DFT results

At the HSE06 level, Cd$_{2}$TeBr$_{3}$ (P2$_{1}$/c, monoclinic) shows a theoretical energy gap of 3.0 eV.
According to r2SCAN, a CaZn(CO$_{3}$)$_{2}$(0001) slab (R$\bar{3}$, rhombohedral) has a surface formation energy of 0.7 J/m^2.
At the r2SCAN level, HoGa$_{3}$ (P6$_{3}$/mmc, hexagonal) shows a formation energy from the elements of -0.6 eV per atom.
At the DD-r²SCANH with spin-orbit coupling level, SrYCl5 (C2/c) shows a theoretical energy gap of 6.7 eV.
At the r²SCAN+rVV10 level, Dy12Ge5S28 (P1) shows a compression modulus of 74 GPa.
At the r2SCAN level, AgGeAsSe (R3m, rhombohedral) shows a volume per atom of 25 A^3/atom.
According to r2SCAN, Ca16CoSi7O32 (P1) has a compression modulus of 108 GPa.
At the r2SCAN level, a CrB-type YbSi(010) slab (Cmcm, orthorhombic) (remark: on (010), N next to Yb, H to Si and Yb) shows a dissociation barrier of adsorbed NH$_{3}$ (r2SCAN) of 0.80 eV, a r2SCAN E$_{act}$ for surface dissociation of NH$_{3}$ (gas-phase initial state) of 0.01 eV, a r2SCAN dissociative adsorption energy of NH$_{3}$ (adjacent fragments) of -0.60 eV and a r2SCAN TS energy for NH$_{3}$ dissociation relative to the gas-phase molecule and clean surface of 0.014 eV.
According to PBEsol, Sc$_{3}$RuC$_{4}$ (Immm, orthorhombic) has a volume per atom of 11 A^3/atom. In the lab, it shows a volume of 11.51 Å³/atom (293 K, diffraction).
At the r²SCAN+rVV10 level, YAgS$_{2}$ (R3m, rhombohedral) shows a volume per atom of 23 A^3/atom.
According to r2SCAN, Y$_{3}$Zn$_{8}$ (Immm, orthorhombic) has a magnetization M of 0.0 Bohr magnetons per atom.
According to r2SCAN, Ta$_{4}$W (I4/m, tetragonal) has a modulus of rigidity (G) of 76 GPa and an E of 204 GPa. Experimentally, Ta0.8W0.2 (alloy, Im-3m) has a Young's modulus of 269 GPa (polycrystal, powder metallurgy, read from smoothed curve).
At the r²SCAN+rVV10 level, NiGe$_{3}$S$_{8}$F$_{48}$ (C2/m, monoclinic) shows a modulus of rigidity (G) of 6 GPa and an E of 17 GPa.
At the PBEsol level, PtSnSb (P2/m, monoclinic) shows a compression modulus of 103 GPa.
According to G0W0 from r²SCAN (with r²SCAN's spin-orbit coupling added), CdInAsS (R3m, rhombohedral) has a smallest direct bandgap in single-shot GW (G₀W₀) with spin–orbit effects of 0.91 eV and a lowest direct bandgap relative to the fundamental bandgap (one-shot GW with spin-orbit interaction) of 0.00 eV.
At the r2SCAN level, Y4HfN5 (R-3m) shows a formation energy from the elements of -2.0 eV per atom.
At the HSE06 level, Ni16ScTi7O32 (P-43m) shows a volumetric mass density of 5.23 g/cm^3 and a decomposition energy ΔE$_{d}$ (compound minus competing phases) of 30 meV per atom.
According to HSE06+D3, Ba$_{2}$W$_{2}$N$_{5}$ (C2/m, monoclinic) has a magnetization M of 0.0 Bohr magnetons per atom.
According to r2SCAN, AgIn5S8 (Pmma) has a formation energy from the elements of -0.7 eV per atom.
According to r2SCAN, La23FeAl72 (P-6m2) has a volumetric mass density of 4.06 g/cm^3, a decomposition energy ΔE$_{d}$ (compound minus competing phases) of 41 meV per atom, a cohesion energy of 4.11 eV per atom and a total density of states (TDOS) at E$_{F}$ of 0.33 per eV per atom.
At the RPBE level, a Hf$_{2}$AlC MAX phase(0001) slab shows a ΔE_O (RPBE) of -3.17 eV, a ΔE_C (RPBE) of 1.43 eV and a RPBE adsorption energy of C relative to that of O of 4.60 eV.
According to RPBE, the (113) surface of Fe3Ni6Zn (P21/m) has a ΔE_H (RPBE) of -0.515 eV, an energy of adsorption of CO (GGA-RPBE) of -1.60 eV and a ΔE_H* − ΔE_CO* from RPBE of 1.09 eV.
According to HSE06, Na$_{2}$ZrN$_{2}$ (P$\bar{3}$m1, trigonal) has a theoretical energy gap of 0.0 eV.
According to r2SCAN, PrPdSn (P$\bar{6}$2m, hexagonal) has a volumetric mass density of 8.64 g/cm^3, a decomposition energy ΔE$_{d}$ (compound minus competing phases) of -39 meV per atom and a total density of states (TDOS) at E$_{F}$ of 0.32 per eV per atom.
According to r2SCAN, Gd$_{2}$MgPtO$_{6}$ (P2$_{1}$/c, monoclinic) has a modulus of rigidity (G) of 76 GPa and an E of 200 GPa.
According to r2SCAN, the (103) surface of Tm2Ir2Cu (Immm) has a work function Φ of 3.6 eV.
At the the study of adsorption in HSE06+D4 (starting from r²SCAN's structures) level, a NbW$_{4}$(11$\bar{2}$0) slab (R$\bar{3}$m, rhombohedral) shows a CO adsorption energy (HSE06+D4) of -2.488 eV.
At the r²SCAN+rVV10 level, L12 ZrAl3 (Pm-3m) shows a magnetization M of 0.0 Bohr magnetons per atom.
According to r2SCAN, interstitial Cl in Y4CoGa12 (Im-3m) has a volume occupied by a single inserted Cl atom of 31.7 Å3 and a M$_{tot}$(host cell + one Cl atom) − M$_{tot}$(host cell) of 0.00 μB.
At the r²SCAN+rVV10 level, a ScSb$_{3}$Te$_{6}$(0001) slab (R$\bar{3}$m, rhombohedral) shows an electron affinity at the semilocal level of 4.49 eV and an IE (semilocal DFT) of 5.19 eV.
According to the study of a defect (r²SCAN, against HSE06's band edges, with one trapped carrier's self-interaction removed), interstitial Zn in Ga4SiO8 (C2/m) has a ΔH$_{f}$ of the defect at E$_{F}$ = E$_{VBM}$ + E$_{g}$/2 in its most favorable growth limit of -0.04 eV and an energy to form the interstitial from its elemental reservoir at a mid-gap Fermi level of -0.34 eV.
At the r2SCAN level, Mg2Cd3In6 (P-1) shows a modulus of rigidity (G) of 5 GPa and an E of 13 GPa.